DFT results

r2SCAN+rVV10 run on K2Mg(CO3)2 (R-3m) finished: formation energy = -2.11 eV atom⁻¹
LAK run on Li3Al2 (R-3m) finished: formation energy = -0.18 eV atom⁻¹
HSE06+D3 run on wurtzite CdSe (P63mc) finished: bulk elastic modulus = 56 GPa [lab value: bulk modulus = 53 GPa (wurtzite)]
AM05 run on L12 Ni3Al finished: lattice parameter a = 3.518 Å [lab value: a = 3.57 Å (γ')]
vdW-DF2 run on erbium bismuth tungsten oxide (ErBiW2O9) (Pnma) finished: formation energy = -2.66 eV atom⁻¹
optB86b-vdW run on BeI2 (I41/acd) finished: lattice parameter a = 12.054 Å, c = 21.516 Å [lab value: a = 12.19, c = 21.325 Å (diffraction)]
PBE0 run on hexagonal close-packed Zn finished: lattice parameter a = 2.638 Å, c = 5.050 Å [lab value: a = 2.665, c = 4.947 Å (293 K)]
B3LYP run on gamma-Ag2WO4 finished: calculated minimum direct band gap = 3.67 eV [lab value: band gap = 3.21 eV (powder, diffuse reflectance)]